First-principles data

When a Pb_{Sn} center (12-fold site) in quasi-skutterudite Sn₁₃Rh₄Ca₃ (1 out of 26) is calculated with GGA-PBE, the electronic DOS in a window of about ±0.4 eV centered on the Fermi energy is 0.409 states/eV per atom.

We ran HSE06 on a 2D sheet of MnBr₂ and found that its theoretical widest DOS gap near the Fermi level E_F is 4.087 eV, its theoretical E_LUMO − E_HOMO is 4.087 eV and its max. atomic spin moment m_s is 4.572 μ_B.

When β-Mg₂Si is calculated with LDA, the bulk modulus K is 57 GPa. Experiment gives it a bulk modulus of 55 GPa.

We ran r²SCAN on a Si_{C} center in NbHfC₂ (P3m1) (1 out of 18) and found that its a is 3.239 Å, its unit cell dimension c is 5.331 Å, its average bond length at the dopant site (8 nearest neighbors) is 2.480 Å and its change in cell volume per atom is 2.898 %.

When a Ta_{Nb} center (next to 2 C and 4 N) in WNb₂CN₂ (Amm2) (1 out of 10) is calculated with SevenNet-l3i5 (machine-learned potential), the substitutional energy is -0.19 eV.

We ran rigid-ion Morse (force field) on ZnMgSiO₄ (C2/m) and found that its G_VRH is 49.52 GPa, its VRH Young's modulus is 130.0 GPa, its highest Gamma-point phonon wavenumber of the calculated cell is 889.6 cm^-1, its Poisson's ratio ν_H in the Hill approximation is 0.313, its isotropic aggregate V_P is 6.676 km/s and its polycrystalline shear wave velocity is 3.485 km/s.

When LaNi2Ge2 (I4/mmm) is calculated with GGA-PBEsol, the electronic DOS in a window of about ±0.2 eV centered on the Fermi energy is 0.792 states/eV per atom.

When a Sb_{Te} center (next to 3 W) in ordered W₀.₅Mo₀.₅Te₂ (P6̄m2) (+1% biaxial strain in the (0001) plane, 1/16 doping) is calculated with LDA, the theoretical widest DOS gap near the Fermi level E_F is 0.411 eV and the theoretical E_LUMO − E_HOMO is 0.000 eV.

We ran GGA-PBE on YNbSi4 (Amm2) and found that its average volume per atom is 17.3 Å³/atom.

We ran PET-OMat-S (machine-learned potential) on Os₃BeMn₄Ti₈ (Pm3̄m) and found that its E_f is -0.44 eV/atom.

When a (100)-oriented surface of AuSrSi₃ (I4mm) (film 4.4 angstroms in thickness) is calculated with r²SCAN, the surface energy σ is 0.78 J/m2.

When a neutral V_{Ta} center in TaTiC (Imma) (supercell size: 24 atoms, reference: pure elements) is calculated with GGA-PBEsol, the defect formation enthalpy ΔH_f is 4.29 eV.

We ran PBE+U on Li2MnFeAs2O8 (Pmc21) (remark: not the ground state; doubtful: it includes the strain energy of another functional's geometry) and found that its energy relative to the composition-weighted average of LiMnAsO₄ and LiFeAsO₄ in their Pnma forms is 0.995 meV/atom.

We ran PBE+D3(BJ) on a neutral Ta_{Mo} center in MoTaS₂Se₂ (R3m) (24-atom supercell) and found that its electronic DOS in a window of about ±0.4 eV centered on the Fermi energy is 0.463 states/eV per atom.

When Cl substituting for Se in PdTeSe (P3m1) (1 in 9) is calculated with LDA, the electronic DOS in a window of about ±0.4 eV centered on the Fermi energy is 0.426 states/eV per atom.

When a Ta_{Nb} center in a sheet of ReNbS₄ (x_Ta = 25%) is calculated with HSE06@PBE, the valence band maximum below the vacuum level is 6.01 eV.

We ran PBEsol+D3(BJ) on a (100)-oriented surface of rutile GeO₂ (film 11.2 angstroms in thickness) and found that its E_vac − E_CBM is 6.56 eV.

When a (110)-oriented surface of Ag₂Sr (Imma) (film 6.2 angstroms in thickness) is calculated with GGA-PBE, the average nearest-neighbor distance ⟨d_NN⟩ is 2.957 Å, the separation of the film's two opposite outermost atomic planes is 5.456 Å and the shortest interatomic distance is 2.814 Å.

When ordered Ta₀.₅Nb₀.₅P (P6̄m2) is calculated with MACE-MPA-0 (machine-learned potential), the average volume per atom is 15.5 Å³/atom.

When the (100) surface of CaCo2P2 (I4/mmm) (7.7 Å film) is calculated with revPBE, the net magnetization is 0.00 μ_B/atom.

When YLaB₄C₄ (P4/m) is calculated with GGA-PBE, the electronic DOS in a window of about ±0.4 eV centered on the Fermi energy is 0.184 states/eV per atom.

When Fe substituting for Mo in TaWMo2 (Fm-3m) (1 in 16) is calculated with LAK (remark: doubtful: it includes the strain energy of another functional's geometry), the substitutional energy is 1.37 eV.

When Ga₂In₂Sb₃P (R3m) is calculated with PET-MAD-S 1.6 (machine-learned potential), the G_VRH is 23.87 GPa, the VRH Young's modulus is 61.31 GPa, the elastic stiffness coefficient c11 is 77.07 GPa, the elastic stiffness coefficient c12 is 29.78 GPa, the elastic stiffness coefficient c13 is 28.85 GPa and the elastic stiffness coefficient c33 is 99.31 GPa.

We ran PBE+D3(BJ) on a neutral V_{Zr} center in ordered Zr₀.₅Ti₀.₅S₂ (P3̄m1) (24-atom supercell) (remark: doubtful: the moment doesn't fit the electron count, so bands are partly filled on this k-mesh) and found that its net spin magnetic moment per cell is 2.16 μ_B and its max. atomic spin moment m_s is 0.255 μ_B.